ordered Mg0.8Zn0.2O(130) surface [I4/m]
functional: r²SCAN+rVV10
valence band maximum below the vacuum level: 5.0 eV

ordered Hg0.5Cd0.5Te0.5S0.5 [Pmc21]
functional: r²SCAN+rVV10
formation energy from the elements: -0.4 eV/atom

Li5Mn2Fe3O10 [P-1]
functional: r²SCAN+U
shear elastic modulus: 76 GPa
Young's modulus of elasticity: 191 GPa

Pr3TaO4I6 [P63/m]
functional: G0W0 from r²SCAN
remark: 4f levels left out
computed G₀W₀ quasiparticle band gap: 3.63 eV

Ag8Ga7CrO16 [R-3m]
functional: hybrid DFT (HSE06)
largest local moment: 2.48 μ_B
Js: 0.00 T
energy by which FM order is favored over the best competing order: -2 meV per magnetic atom

ordered Mg0.25Zn0.75Te [I-42m]
functional: DD-r²SCANH with spin-orbit coupling
computed energy gap: 2.5 eV
experimental value: Mg0.25Zn0.75Te (alloy, F-43m): band gap 2.4 eV (UV-vis-NIR transmittance)

LaCoSb2 [P4/nmm]
functional: r²SCAN+rVV10
D_calc: 7.51 g/cm^3
formation energy with respect to competing phases: 71 meV per atom
total density of states (TDOS) at EF: 0.41 per eV per atom

Zr4Sb3 [I-43d]
functional: r²SCAN+rVV10
formation energy from the elements: -0.8 eV/atom

ZrNb2Al4 [I4/mmm]
functional: DFT (r2SCAN)
shear elastic modulus: 95 GPa
Young's modulus of elasticity: 231 GPa

Nb4AlC3 MAX phase
functional: DFT (PBEsol)
atomic volume: 13 A^3/atom

AgCuI2 [I-42d]
functional: DFT (r2SCAN)
formation energy from the elements: -0.2 eV/atom

TiTa3 [Cmmm]
functional: DFT (r2SCAN)
bulk modulus: 168 GPa

LiSr15Cu8Ir8O48 [P1]
functional: r²SCAN+U
largest local moment: 1.09 μ_B
Js: 0.00 T
magnitude of the spin polarisation P at the Fermi energy: 7 %
energy by which FM order is favored over the best competing order: -36 meV per magnetic atom

Zn2VN3 [Cmc21]
functional: DD-r²SCANH with spin-orbit coupling
computed energy gap: 2.3 eV
experimental value: Zn2VN3 (alloy, P63mc): band gap 2.15 eV (film, optical transmittance edge)

GaGeSe3 [P-31m], neutral Se vacancy
functional: r²SCAN+rVV10
net moment change per monovacancy (ΔM_vac): 0.00 μ_B

SmGaSb2 [C2221]
functional: r²SCAN+rVV10
formation energy from the elements: -0.8 eV/atom

InGaTe3(010) surface [Cc]
functional: the study of adsorption in HSE06 (starting from r²SCAN+rVV10's structures)
E_ads of NH3 (HSE06): -1.07 eV

NaSnP(10-13) surface [P63mc]
functional: r²SCAN+rVV10
remark: may be polar
γ_surf: 0.8 J m⁻²

Bi3(Se2O5)(SeO3)3F [P21], Be_Se
functional: the study of a defect (r²SCAN, against HSE06's band edges)
defect formation energy E_f (EF at midgap, most favorable chemical potentials): 2.28 eV

HfMnSi [Pnma]
functional: DFT (r2SCAN)
lowest antisite pair formation energy: 2.81 eV

rutile MgF2
functional: hybrid DFT (HSE06)
computed energy gap: 9.5 eV
experimental value: band gap 12.0 eV

SrPt2InGe [P4/nmm], V_In^{0}, In-rich
functional: DFT (r2SCAN)
formation energy: 1.4 eV

ZrTi2C2 [R-3m], dilute Sc solute
functional: DFT (r2SCAN)
dilute heat of solution of Sc: 0.05 eV
solution energy of Sc referenced to its chemical potential at saturation: 0.05 eV
Sc solute misfit volume ΔV: 4.8 Å3

Ca3NiPd [P21/m]
functional: DFT (r2SCAN)
net spin moment: 0.0 Bohr magnetons per atom